DFT results

| formula | symmetry | case | functional | remark | result | measured |
|---|---|---|---|---|---|---|
| beryllium magnesium sulfide (BeMg3S4) | I-42m | on the lattice of BeCd3S4 | PET-OMAD-S (machine-learned potential) | - | shear modulus (Hill average) 24.44 GPa; Young's modulus (Hill average) 62.88 GPa; elastic constant C11 71.21 GPa; elastic constant C12 37.86 GPa; elastic constant C13 38.51 GPa; elastic constant C33 69.55 GPa | - |
| Ga4Al2As3P3 | P3m1 | - | HSE06 | - | calculated smallest direct gap 2.056 eV | - |
| Sc6MgZnO2 | Fm-3m | - | HSE06 | - | volume 17 Å³/atom | - |
| LiMgLa2Co2Si4 | C222 | - | PET-OMat-S (machine-learned potential) | - | bulk modulus 90 GPa | - |
| Fe-Co-Mn compound Fe2CoMn3 | P2/m | at 8 GPa | PBEsol | - | volume 10 Å³/atom | - |
| calcium zirconium platinum phosphide (Ca2ZrPt7P3) | I-4m2 | - | SevenNet-l3i5 (machine-learned potential) | - | formation energy -1.0 eV/atom | - |
| K2Li2TiSe4 | C222 | - | HSE06 | - | formation energy -1.4 eV/atom | - |
| Ca6Ga2O | Fm-3m | - | PBEsol | - | density of states within about 0.2 eV of the Fermi level 1.093 states/eV per atom; elastic constant C11 34.83 GPa; elastic constant C12 39.64 GPa; elastic constant C44 33.86 GPa | - |
| La-Pt-Ag compound La2Pt2Ag | Cmmm | - | MACE-MPA-0 (machine-learned potential) | - | lowest optical phonon at the zone centre (negative if imaginary) 38.76 cm⁻¹ | - |
| Lu-Ni-Ga-Al compound Lu3NiGa2Al3 | P-62m | - | TM | doubtful: it includes the strain energy of another functional's geometry | formation energy -0.7 eV/atom | - |
| W-Nb compound WNb4 | C2/m | - | MACE-MPA-0 (machine-learned potential) | - | volume 18 Å³/atom | - |
| RhCo7 | P-6m2 | - | r²SCAN+rVV10 | - | magnetic moment 1.7 μB/atom | - |
| Lu4PAsSb2 | P2/m | - | r2SCAN | - | density 8.741 g/cm³; mean distance to the nearest neighbour 2.872 Å; lattice constant a 7.114 Å; lattice constant b 4.110 Å; lattice constant c 7.220 Å; β of the conventional cell 109.2 ° | - |
| B1 ScP | - | - | r2SCAN | - | density 3.340 g/cm³; mean distance to the nearest neighbour 2.663 Å; lattice constant a 5.325 Å; shortest distance from Sc to another atom 2.663 Å | density = 3.28 g/cm³ (X-ray), a = 5.312 Å (X-ray diffraction) |
| Co-Pt-Ni compound Co2Pt2Ni3 | R-3m | - | EAM (force field) | - | volume 12 Å³/atom | - |
| MnCuNi2Al4 | P4/mmm | - | PBEsol | - | lowest optical phonon at the zone centre (negative if imaginary) 139.1 cm⁻¹ | - |
| Cu3AsS3Se | Cm | -2.25% biaxial strain in the (010) plane | MS-PBEl | - | density of states within about 0.2 eV of the Fermi level 0.100 states/eV per atom | - |
| FeGeOS | P4/nmm | - | HSE06 | - | calculated band gap 0.0 eV | - |
| Sn2BiPSe5 | Cmc21 | - | PET-OMAD-S (machine-learned potential) | without LO-TO splitting | highest zone-center phonon 279 cm-1 | - |
| NiAs-type BaO | P63/mmc | -0.8% biaxial strain in the (11-20) plane | HSE06 | - | onset of strong absorption (10 per μm) 5.138 eV; reflectance at 589 nm 10.89 %; refractive index at 589 nm 1.985; extinction coefficient at 589 nm 0.000; refractive index at 193 nm 2.386; extinction coefficient at 193 nm 0.836 | unstrained BaO (Fm-3m): refractive index = 1.98 (at 589.3 nm, 293 K) |
| AlAuB4 | P6/mmm | at 12 GPa | HSE12s | - | density of states within about 0.2 eV of the Fermi level 0.090 states/eV per atom | - |
| platinum copper germanide (Pt3CuGe6) | R-3m | +1% uniaxial strain along [0001] | optB88-vdW | - | density of states within about 0.2 eV of the Fermi level 0.346 states/eV per atom | - |
| R-phase NiTi | P-3 | -0.5% uniaxial strain along [0001] | r2SCAN | - | lattice constant a 7.227 Å; lattice constant c 5.301 Å; density 6.642 g/cm³; mean distance to the nearest neighbour 2.465 Å; shortest distance from Ti to its first shell of neighbours 2.388 Å; longest distance from Ti to its first shell of neighbours 3.208 Å | unstrained NiTi (phase not stated): density = 6.45 g/cm³ (55-Nitinol, near-equiatomic); unstrained NiTi (P-3): a = 7.341, c = 5.27 Å (diffraction) |
| tantalum niobium selenide (TaNbSe5) | P4/nmm | - | PBEsol | - | shear modulus (Hill average) 14.72 GPa; Young's modulus (Hill average) 39.99 GPa; elastic constant C11 68.71 GPa; elastic constant C12 42.92 GPa; elastic constant C13 32.80 GPa; elastic constant C33 70.41 GPa | - |
| InGeSb | R3m | - | PET-OMAD-S (machine-learned potential) | - | volume 26 Å³/atom | - |
| ZnSi2O5 | C2/c | - | r2SCAN | - | density 4.241 g/cm³; mean distance to the nearest neighbour 1.694 Å; lattice constant a 6.828 Å; lattice constant b 7.823 Å; lattice constant c 6.707 Å; β of the conventional cell 118.2 ° | - |
| Ba2SrWO6 | C2/m | +1.5% biaxial strain in the (010) plane | PBEsol | - | calculated band gap 2.8 eV | - |
| gold silver sulfide (AuAgS4) | P2/c | +2% biaxial strain in the (001) plane | r2SCAN | - | volume 21 Å³/atom | - |
| CsSbF4 | C2 | - | HSE06 | - | calculated smallest direct gap 5.662 eV; hole mass (harmonic mean over directions) 3.831 m_e | - |
| vacancy-ordered double perovskite Rb2SeBr6 | Fm-3m | -2.4% uniaxial strain along [111] | DD-r²SCANH | - | calculated band gap 3.3 eV | - |
| BaZrTiO5 | C2/c | - | N12-SX | - | onset of strong absorption (10 per μm) 5.827 eV; reflectance at 589 nm 10.56 %; refractive index at 589 nm 1.963; extinction coefficient at 589 nm 0.000; refractive index at 193 nm 2.713; extinction coefficient at 193 nm 0.784 | - |
| ordered KBr0.5I0.5 | P4/mmm | - | LDA | - | static dielectric constant 6 | - |